First-principles data

Task: estimate the r²SCAN result for Sc₃AlB₈ [P6/mmm].
Answer: volume 9.6 A^3/atom

Task: estimate the r²SCAN result for Ti₄AlC₃ [P6₃/mmc].
Answer: volume 12.1 A^3/atom

Q: What does r²SCAN give for Ac2MnO4 [P42/ncm]?
A: The volume is 15.6 A^3/atom.

Task: estimate the r²SCAN result for marcasite-type FeSe₂ [Pnnm].
Answer: volume 16.4 A^3/atom
Experimentally, it has a volume of 16.51 Å³/atom (148 K, diffraction).

Q: What does r²SCAN give for TiVSi₄ [F222]?
A: The volume is 13.2 A^3/atom.

Task: estimate the r2SCANh result for CdTa₂O₆ [R3].
Answer: volume 12.8 A^3/atom

Task: estimate the r2SCAN+rVV10 result for HfW2O8 [Cmmm].
Answer: volume 14.4 A^3/atom

Q: What does HSE06 give for YAgO2 [P2/c]?
A: The volume is 15.9 A^3/atom.

Q: What does r2SCAN+rVV10 give for Ba₃GaBi₃PF₂ [Pma2]?
A: The volume is 29.4 A^3/atom.

Task: estimate the r²SCAN result for Ga2Ge2O7 [P2/m].
Answer: volume 10.1 A^3/atom

Task: estimate the r2SCANh result for Cs₇Li₄TlTa₄O₁₆ [P1].
Answer: volume 20.2 A^3/atom

Q: What does r²SCAN give for ScTiNbB6 [P63/mmc]?
A: The volume is 9.2 A^3/atom.